Simulation summary

rock-salt zirconium nitride, +0.75% uniaxial strain along [001] | r2SCAN | density of states within about 0.2 eV of the Fermi energy: 0.320 states/eV per atom | Fermi-surface average of v_F: 10.53 10⁵ m/s
ordered Hf₀.₅Ti₀.₅O₂ (P2₁), +1% uniaxial strain along [001] | PBEsol | calculated minimum direct band gap: 2.626 eV
LuAuGe (P63mc), +1% uniaxial strain along [0001] | PBE | mean lateral strain ε_lat: -0.204 %
CdZnGe₄O₁₀ (Amm2) | rSCAN (remark: doubtful: it includes the strain energy of another functional's geometry) | E_form: -1.67 eV atom⁻¹
Sn2SeTe (R-3m), +4.5% uniaxial strain along [1-100] | PET-OMat-S (machine-learned potential) | mean atomic volume: 30.5 A^3/atom
Ga3Al2As2Sb3 (Imm2) | PBEsol (remark: doubtful: the gap is so narrow that the bands may be inverted) | electron band mass: 0.03 m0
HfCr₃N₄ (Pm-3m) | MACE-MPA-0 (machine-learned potential) (remark: not the ground state) | mean atomic volume: 9.7 A^3/atom
ZnGeN2 (R3m) | PET-MAD-S 1.6 (machine-learned potential) | incompressibility: 160 GPa
ordered GaSe₀.₇₅S₀.₂₅ (P3m1) | PBE+D2 | calculated minimum direct band gap: 0.928 eV
Zr₂CSn MAX phase, +0.75% biaxial strain in the (0001) plane | r2SCAN | mean atomic volume: 18.3 A^3/atom
Co₃InPbS₂ (R-3m) | PBE (remark: doubtful: it includes the strain energy of another functional's geometry) | E_form: -0.24 eV atom⁻¹
B6As (R-3m) | r2SCAN | density: 3.590 g/cm3 | ⟨d_NN⟩: 1.786 angstrom | lattice constant a: 6.135 angstrom | c-axis length: 11.90 angstrom | ⟨d⟩ from the As site to its 3 NNs: 1.998 angstrom [measured: density = 3.59 g/cm³ (boron carbide type, rhombohedral, 300 K, pycnometric), a = 6.142, c = 11.892 Å (rhombohedral, hexagonal axes)]
AlInPAs (R3m), +1.6% biaxial strain in the (11-20) plane | PBE | (11-20) out-of-plane strain: -0.927 %
In4GaSb5 (Imm2), +1.2% shear strain between [010] and [100] | PBEsol | elastic strain energy: 0.192 meV per atom | shear stress τ: 0.166 GPa
Ti₂NbCN₂ (Amm2), -0.5% biaxial strain in the (100) plane | PBEsol | mean atomic volume: 9.8 A^3/atom
BaSrF₂I₂ (R-3m) | PBEsol | E_form: -2.67 eV atom⁻¹
ZrCu₃O₄ (P2/m), at 1.5 GPa | SCAN | magnetization M: 0.13 Bohr magnetons per atom
Zr₂FeBiTe₂ (P-4m2), +1.5% biaxial strain in the (001) plane | PBEsol | density of states within about 0.2 eV of the Fermi energy: 0.809 states/eV per atom | spin polarization near E_F: -21.23 % | largest atomic spin magnetic moment: 2.480 μ_B | elastic strain energy: 4.229 meV per atom | half-trace of the in-plane stress tensor (compression negative): 2.127 GPa
YGaSb₂ (C222₁) | PET-OMat-S (machine-learned potential) (remark: without LO-TO splitting) | ω_max(Γ): 219 cm-1
NaAuClBr (R3m) | PBE | electron band mass: 0.17 m0
full-Heusler Co₂FeAl | PBE | Fermi-surface average of v_F: 6.185 10⁵ m/s | largest atomic spin magnetic moment: 2.643 μ_B [measured: CoFe0.5Al0.5 (Pm-3m): ordered moment = 2.68 μB (film, 10 nm, for Fe, 300 K, XMCD sum rules)]
V₃Se₄ (C2/m), spins alternating (010) planes | PBEsol | mean atomic volume: 17.1 A^3/atom [measured: V3Se4 (C2/m): volume = 18.24 Å³/atom (diffraction)]
SnPtS4 (P-3m1) | r²SCAN+rVV10 | hole effective mass (harmonic mean over directions): 0.977 m0
cristobalite-type boron phosphate | HSE06 | calculated band-gap energy: 9.40 eV